{"formula": "beta-SSn", "sg": "Cmcm, No. 63", "case": "+2.4% uniaxial strain along [001]", "lab value": "unstrained SSn (orthorhombic, Pnma): hole mass = 0.95 m_e (density-of-states)", "xc": "rev-vdW-DF2", "hole eff. mass (directional harmonic avg.) [m_e]": 0.132, "energy difference ΔE with respect to the unstrained lattice [meV/atom]": 2.652, "uniaxial stress σ (positive in tension) [GPa]": 1.502}
{"formula": "CaC2-type LuC2", "sg": "I4/mmm", "lab value": "band gap = 0 eV (a metal, no gap)", "xc": "PBEsol", "computed energy gap [eV]": 0.00}
{"formula": "HfLi₂MoO₆", "sg": "R3, No. 146", "case": "+0.8% biaxial strain in the (0001) plane", "xc": "PET-OMat-S (machine-learned potential)", "energy difference ΔE with respect to the unstrained lattice [meV/atom]": 1.289, "mean in-plane stress (negative in compression) [GPa]": 2.134}
{"formula": "Hg₂Li₄NiSn", "sg": "R3m, No. 160", "xc": "PBEsol", "formation energy from the elements [eV atom⁻¹]": -0.36}
{"formula": "AlAsGaSb", "sg": "R3m, No. 160", "case": "+2% biaxial strain in the (0001) plane", "xc": "PBE+D3(BJ)", "computed lowest direct band-gap energy E_dir [eV]": 0.328}
{"formula": "Ga5AlSb6", "sg": "Pm", "xc": "HSE06@PBE", "computed lowest direct band-gap energy E_dir [eV]": 0.843}
{"formula": "Mg₂Sb₂Yb", "sg": "P3̄m1, No. 164", "xc": "PET-OMat-S (machine-learned potential)", "remark": "doubtful: it relaxed to a cell whose proportions differ from the given one's by over 8%", "Hill-averaged shear modulus GH [GPa]": 17.86, "Young's modulus (Voigt–Reuss–Hill average) [GPa]": 47.99, "second-order elastic constant C11 [GPa]": 70.70, "second-order elastic constant C12 [GPa]": 49.06, "second-order elastic constant C13 [GPa]": 35.04, "second-order elastic constant C33 [GPa]": 81.67}
{"formula": "GeSb₂Te₄", "case": "isolated sheet", "xc": "LDA", "remark": "doubtful", "ionization potential (IP) [eV]": 5.41}
{"formula": "PbCdSe2", "sg": "Pmn21", "xc": "rSCAN", "hole eff. mass (directional harmonic avg.) [m_e]": 0.553}
{"formula": "AgCl₅Na₄", "sg": "Immm, No. 71", "xc": "HSE06@PBE", "computed energy gap [eV]": 4.17}
{"formula": "LaP₂Pd₂", "sg": "I4/mmm, No. 139", "xc": "PET-OMat-S (machine-learned potential)", "volume per atom [Å^3/atom]": 17.8}
{"formula": "InGa6AlN8", "sg": "Cm", "case": "-3% uniaxial strain along [100]", "xc": "LAK", "effective mass of electrons [m_e]": 0.21}
{"formula": "MgSe₂Zn", "sg": "P3m1, No. 156", "xc": "PBE", "Hill-averaged shear modulus GH [GPa]": 19.36, "Young's modulus (Voigt–Reuss–Hill average) [GPa]": 51.41, "ΔE relative to R3̄m [meV/atom]": -167.7}
{"formula": "Mn₅O₁₄Sb₃", "sg": "P31m, No. 157", "xc": "PBE+U", "volume per atom [Å^3/atom]": 15.1}
{"formula": "hexagonal LaO₄P", "lab value": "a = 7.1, c = 6.48 Å (hexagonal); LaO4P (monazite, P21/c): density = 5.08 g/cm³ (calculated from cell)", "xc": "PBEsol", "ρ [g/cm3]": 4.040, "average nearest-neighbor distance ⟨dNN⟩ [Å]": 1.698, "lattice constant a [Å]": 7.201, "lattice constant c [Å]": 6.421, "average distance from the La site to its 8 nearest neighbors [Å]": 2.510}
{"formula": "AlInN₅Sc₃", "sg": "C2/m, No. 12", "xc": "PBE", "remark": "doubtful", "hole eff. mass (directional harmonic avg.) [m_e]": 0.474}
{"formula": "BiHfKO₆Sr", "sg": "F4̄3m, No. 216", "case": "+2.25% biaxial strain in the (001) plane, other dimensions held", "xc": "PBEsol", "remark": "doubtful", "hole eff. mass (directional harmonic avg.) [m_e]": 1.377}
{"formula": "2H-SSeW", "lab value": "SSeW (alloy, P63/mmc): optical gap = 1.77 eV (1 layer, micro-photoluminescence peak)", "xc": "r2SCAN", "computed lowest direct band-gap energy E_dir [eV]": 1.770}
{"formula": "InGa2P3", "sg": "I-4m2", "case": "-2.4% uniaxial strain along [100]", "xc": "r2SCAN", "hole eff. mass (directional harmonic avg.) [m_e]": 0.225, "energy difference ΔE with respect to the unstrained lattice [meV/atom]": 5.177, "uniaxial stress σ (positive in tension) [GPa]": -3.179}
{"formula": "TiO2", "sg": "P3221", "case": "+1.6% biaxial strain in the (0001) plane", "lab value": "unstrained TiO2 (phase not stated): band gap = 3.1 eV (approximate)", "xc": "PBE0", "computed energy gap [eV]": 5.76}
{"formula": "In2Ga3P5", "sg": "R3m", "xc": "PBEsol", "effective mass of electrons [m_e]": 0.08}
{"formula": "Ta2Be", "sg": "I4/mcm", "xc": "PBE", "DOS within ~0.2 eV of EF [states/eV per atom]": 0.692}
{"formula": "Co₃Fe₃Mn₂", "sg": "Pmm2, No. 25", "xc": "LDA", "magnetization M [μB/atom]": 0.14}
{"formula": "TaNb3N4", "sg": "C2/m", "case": "at 2.5 GPa", "xc": "PBEsol", "volume per atom [Å^3/atom]": 10.5}
{"formula": "Cu6SnSb", "sg": "Pmm2", "case": "-1.5% uniaxial strain along [001]", "xc": "PBE+D3", "computed energy gap [eV]": 0.00}
{"formula": "Co₂NiPtSi₄", "sg": "Pm, No. 6", "xc": "PET-OMat-S (machine-learned potential)", "formation energy from the elements [eV atom⁻¹]": -0.56}
{"formula": "AgCuCr2O4", "sg": "C2/m", "case": "+2.25% shear strain between [100] and [010]", "xc": "PBEsol", "remark": "doubtful", "shear stress σs [GPa]": 0.565}
{"formula": "CoNiSn₄", "sg": "P4/nmm, No. 129", "xc": "MACE-MPA-0 (machine-learned potential)", "formation energy from the elements [eV atom⁻¹]": -0.14}
{"formula": "MoOS", "sg": "F-43m", "case": "+1.8% shear strain between [001] and [110]", "xc": "PET-OMat-S (machine-learned potential)", "remark": "without LO-TO splitting", "ω_max(Γ) [cm⁻¹]": 394}
{"formula": "CoPdSi₂W₈", "sg": "P422, No. 89", "xc": "revPBE", "DOS within ~0.4 eV of EF [states/eV per atom]": 0.514}
{"formula": "HfO₆RuSr₂", "sg": "I4/m, No. 87", "xc": "r2SCAN+rVV10", "DOS within ~0.2 eV of EF [states/eV per atom]": 0.286, "spin polarization P close to the Fermi level [%]": -100, "maximum local spin moment [μ_B]": 1.479}
{"formula": "BiSbSeTe2", "sg": "R3m", "case": "+2.4% uniaxial strain along [0001], other dimensions held", "xc": "PBE+D3(BJ)", "remark": "doubtful: the gap is so narrow that the bands may be crossed or inverted", "computed lowest direct band-gap energy E_dir [eV]": 0.137}